Simulation summary

crystal & symmetry & system & method & remark & result & experimental value \\
\hline
tetragonal Bi$_2$CuY & P4/nmm, No. 129 & (100) facet, 9.0 Å film & r²SCAN+SOC & doubtful: it includes the strain energy of another functional's geometry & surface energy 0.62 J/m2 & - \\
TaNi$_3$ & #194 & neutral tantalum vacancy, Ni-rich environment, 24 atoms per supercell & PBEsol & - & defect formation energy 1.34 eV & - \\
Mg$_3$S$_2$Se & #71 & substitutional phosphorus impurity at the sulfur site, 1 of 18 replaced & PBEsol & - & net spin moment of the cell 1 μB; largest spin moment on one atom 0.349 μB & - \\
Ti$_4$V$_2$C$_3$N$_3$ & #156 & neutral carbon self-interstitial, pure-element reservoirs, 48-atom supercell & HSE06 & doubtful: it includes the strain energy of another functional's geometry & defect formation energy 5.43 eV & - \\
Rb4CdZnSn2 & C2/m & - & LDA & doubtful: it includes the strain energy of another functional's geometry & energy of formation -0.16 eV/atom & - \\
LiAgAl2Se4 & I-4 & - & HSE06 & - & mean electron mass 0.21 m_e & - \\
cesium hexafluorotitanate & #225 & - & PET-MAD-S 1.6 (machine-learned potential) & - & volume 20.1 Å³/atom & Cs2TiF6 (P-3m1): volume 18.59 Å³/atom (295 K, diffraction) \\
W2RuAl5 & P4/mmm & Ga substituting for Al (next to 8 Al and 4 W), 1 in 20 & r2SCAN & - & density of states within about 0.4 eV of the Fermi level 0.522 states/eV per atom & - \\
In6AlP3As4 & Cm & - & r²SCAN+rVV10+SOC & - & density of states within about 0.4 eV of the Fermi level 0.408 states/eV per atom & - \\
Ag3PTe4 & Pmn21 & (100) surface, 4.3 Å film & r2SCAN & - & electron affinity 4.16 eV & - \\
LaZnSi & #109 & - & PBEsol & - & lowest optical phonon at the zone centre (negative if imaginary) 98.50 cm⁻¹ & - \\
Sc$_3$P$_2$ (010) surface & #62 & 7.5 Å thick film & r2SCAN & - & surface energy 1.69 J/m2 & - \\
YbHg$_3$ & #194 & - & PBEsol & doubtful: two programs disagree under PBEsol & density of states within about 0.2 eV of the Fermi level 0.409 states/eV per atom & - \\
TiW$_2$Mn (110) surface & #216 & 6.5 Å thick film & PBEsol+DMFT & - & largest lasting moment of a d shell in the paramagnet 1.913 μB; largest instantaneous moment of a d shell 2.721 μB; mass enhancement of the quasiparticles 2.029 & - \\
Rh$_2$NiAl$_3$ & #123 & neutral nickel vacancy, supercell of 24 atoms & LDA & - & density of states within about 0.4 eV of the Fermi level 0.339 states/eV per atom & - \\
WFe$_2$Al & #123 & - & SevenNet-0 (machine-learned potential) & - & shear modulus (Hill average) 26.63 GPa; Young's modulus (Hill average) 75.86 GPa; elastic constant C11 161.5 GPa; elastic constant C12 156.8 GPa; elastic constant C13 159.3 GPa; elastic constant C33 295.3 GPa & - \\